First-principles data

Compound	Symmetry	Case	Functional	Remark	Result	measured
monoclinic Sc6N3S2O	C2/m, #12	-	r²SCAN	-	a-axis lattice constant 5.760 Å; unit cell dimension b 9.955 Å; cell parameter along the c axis 5.896 Å; volumetric mass density 4.066 g/cm³; average nearest-neighbor distance 2.282 Å; cell angle beta (conventional cell) 108.8 degrees	-
orthorhombic Zr-Ni-Sn compound Zr2Ni2Sn	Cmmm, #65	-0.75% biaxial strain in the (010) plane	GGA-PBEsol	-	DOS within ~0.2 eV of EF 0.614 states/eV per atom; total energy per atom referenced to zero strain 1.424 meV/atom; mean in-plane stress (negative in compression) -1.835 GPa	-
orthorhombic magnesium silicon nitride	-	-	MACE-MPA-0 (machine-learned potential)	-	atomic volume 11 Å^3/atom	-
beta-HgS	F-43m	-	TM	doubtful: it includes the strain energy of another functional's geometry	formation energy per atom -0.1 eV atom⁻¹	formation enthalpy = -53.6 kJ/mol, or -0.278 eV/atom (black, cubic)
rhombohedral Ca3Al2Te6 (calcium aluminum telluride)	R3, #146	-	r²SCAN	-	lowest ω_opt(Γ) (< 0 if imaginary) 20.78 cm-1	-
cubic Ba-Sr-Sn compound BaSrSn	F-43m, #216	-	PET-OMat-S (machine-learned potential)	-	B0 22 GPa	-
Nb2WTiC4	Cm	-	r2SCAN+SOC	-	DOS within ~0.2 eV of EF 0.699 states/eV per atom	-
hexagonal Zr-Zn-Cu compound ZrZnCu	P-6m2, #187	-	GGA-PBEsol	doubtful	electron-phonon resistivity at 300 K 42 μΩ·cm	-
Al4PAsSb2	R3m	-	CAM-B3LYP+SOC	-	Debye temperature derived from elastic moduli 384.8 K	-
monoclinic CsRb3AuI2Cl	Pm, #6	-	AM05	doubtful: it includes the strain energy of another functional's geometry	Rb4AuI2Cl–Cs4AuI2Cl mixing energy (P2/m endmembers as reference) 1.927 meV/atom	-
cubic V-Zn compound VZn3	Pm-3m, #221	-	GGA-PBEsol	-	theoretical electronic band gap 0.0 eV	-
orthorhombic dicalcium cuprate	Immm, #71	-	PBEsol+DMFT	-	theoretical electronic band gap 1.2 eV	band gap = 1.7 eV (electron spectroscopy)
zinc-blende cobalt mononitride	-	at 3 GPa	vdW-DF	without LO-TO splitting	top zone-centre optical mode 579 cm-1	-
orthorhombic Ni-Au-Sn compound Ni5AuSn2	Amm2, #38	-	r²SCAN	-	DOS within ~0.2 eV of EF 0.576 states/eV per atom	-
cubic V-Ru-Pd compound V6RuPd	Pm-3, #200	-	GGA-PBEsol	-	DOS within ~0.2 eV of EF 0.867 states/eV per atom; Voigt–Reuss–Hill shear modulus 104.5 GPa; VRH Young's modulus 272.3 GPa; elastic tensor component C11 421.1 GPa; elastic tensor component C12 134.9 GPa; elastic tensor component C44 84.49 GPa	-
tetragonal La2NiC2 (lanthanum nickel carbide)	I4/mmm, #139	-	r²SCAN	-	atomic volume 19 Å^3/atom	-